crystal, space group, system, functional, remark, result, observed
Mn2FeGe, Ama2, -4.5% uniaxial strain along [001], DFT (PBE), -, calculated bandgap energy 0.00 eV, -
Ba2ScNbO6, P4/mmm, -, r2SCAN+rVV10, -, calculated lowest direct bandgap 1.007 eV, -
Mo2Ir, Fm-3m, at p = 3 GPa, DFT-LDA, -, average volume per atom 17.3 Å^3/atom, -
Rh2CdSn, Fm-3m, -, DFT (PBE), -, electronic DOS in a window of about ±0.2 eV centered on the Fermi energy 0.613 states/eV per atom; mean Fermi speed 3.663 10⁵ m/s, -
InGaS2, -, "sheet, -1% biaxial strain in its plane", PET-MAD-S 1.6 (machine-learned potential), -, elastic strain energy 1.842 meV per atom; mean normal membrane stress (tension positive) -1.002 N/m, -
TaMo5, P2/m, -, EAM (force field), -, average volume per atom 15.9 Å^3/atom, -
Ti2PtAl5, P2, -, DFT (PBEsol), -, electronic DOS in a window of about ±0.2 eV centered on the Fermi energy 0.567 states/eV per atom, -
GeBiSbTe4, R3m, +1% biaxial strain parallel to (0001), MACE-MPA-0 (machine-learned potential), -, average volume per atom 31.6 Å^3/atom, -
MnFePt2Ni4, C2/m, uniaxial strain ε = +2.25% along [001], RPBE, -, electronic DOS in a window of about ±0.2 eV centered on the Fermi energy 0.717 states/eV per atom; spin polarization near the Fermi level -44.41 %; max. atomic spin moment ms 3.493 μB, -
Ga2Al4NP5, P3m1, -, GFN1-xTB (tight binding), -, C44 29.45 GPa, -
Ru (ruthenium), Fm-3m, -, optB86b-vdW, -, calculated bandgap energy 0.00 eV, "Ru (P63/mmc): band gap 0 eV (a metal, no gap)"
MgBe3O4, P3m1, -, MACE-MPA-0 (machine-learned potential), -, C44 50.46 GPa, -
VReS2Se2, P3m1, -, DFT-LDA, doubtful: it includes the strain energy of another functional's geometry, ΔEf -0.63 eV/atom, -
CuScSe2, I-42d, -, DFT (PBEsol), -, me* 1.13 mₑ, -
AsGaAl2N4, Pm, -, MACE-MPA-0 (machine-learned potential), -, min. optical phonon freq. at Γ (imag. as negative) 42.91 cm^-1, -
HfZr2Ti2N5, R3m, +2.4% biaxial strain parallel to (0001), r2SCAN meta-GGA, -, electronic DOS in a window of about ±0.2 eV centered on the Fermi energy 0.350 states/eV per atom; elastic strain energy 18.41 meV per atom; mean in-plane stress σ∥ (positive = tensile) 10.86 GPa, -
Cd3Cu3P4, P-42m, -, DFT (PBEsol), -, electronic DOS in a window of about ±0.2 eV centered on the Fermi energy 0.457 states/eV per atom, -
Cs2TeI6, Fm-3m, -, MACE-MPA-0 (machine-learned potential), -, bulk modulus B0 8 GPa, -
Cs2LiGaI6, P4/mmm, -, PET-MAD-S 1.6 (machine-learned potential), -, ΔEf -1.29 eV/atom, -
Gd5Cu2Hg, I4/mcm, -, PBE+U, -, lattice parameter a 8.019 Å; c-axis length 13.09 Å, -
2H-indium arsenide, -, -, DFT (PBE), doubtful, Voigt–Reuss–Hill shear modulus 23.78 GPa; isotropic Young's modulus in the Voigt–Reuss–Hill (VRH) scheme 61.31 GPa; C11 82.40 GPa; C12 37.12 GPa; C13 24.93 GPa; C33 97.24 GPa, "InAs (F-43m): shear modulus 30.5 GPa (isotropic average), Young's modulus 74 GPa"
Na6SbPTe8, Amm2, -, PET-OMat-S (machine-learned potential), -, average volume per atom 31.5 Å^3/atom, -
ReSTe, R3m, at p = 3 GPa, PBE+D3(BJ), -, lattice parameter a 3.198 Å; c-axis length 19.13 Å; density 10.17 g cm⁻³; ⟨dNN⟩ 2.487 Å; shortest bond length from S to its first coordination sphere 2.344 Å; longest S bond length in the first coordination shell 2.344 Å, -
GeIn3SbSe7, P3m1, -, rev-vdW-DF2, -, density 5.952 g cm⁻³; ⟨dNN⟩ 2.756 Å; lattice parameter a 4.011 Å; c-axis length 21.86 Å; average nearest-neighbor distance at the 6-coordinate In site 2.824 Å, -